Calculated properties

VTa₄N₅ in P-6m2, biaxial ε∥ = -0.8%, (0001) plane by r²SCAN -> V/N 10.3 Å³ per atom
Zn₅HgS₄Se₂ in Cm, biaxial ε∥ = +0.5%, (001) plane by PBE -> V/N 22.4 Å³ per atom
InGa5N6 in Cm, +3% uniaxial strain along [001] by LDA -> V/N 12.0 Å³ per atom
Sn₃GeSi in R3m, biaxial ε∥ = -3%, (0001) plane by PBE -> V/N 29.2 Å³ per atom
AlTaO4 in P-4m2, at 1.5 GPa by PBEsol -> V/N 9.7 Å³ per atom; vs experiment: AlTaO4 (C2/m) at ambient pressure: volume = 11.73 Å³/atom (diffraction)
ZrHfGe₂ in P4/mmm by SevenNet-0 (machine-learned potential) -> V/N 20.5 Å³ per atom
PtTiSi₂ in Pmmm by PBEsol -> V/N 14.0 Å³ per atom
Cd₆S₃Se₂Te in Cm, ε_[100] = +0.5%, uniaxial by Stillinger-Weber (force field) -> V/N 27.2 Å³ per atom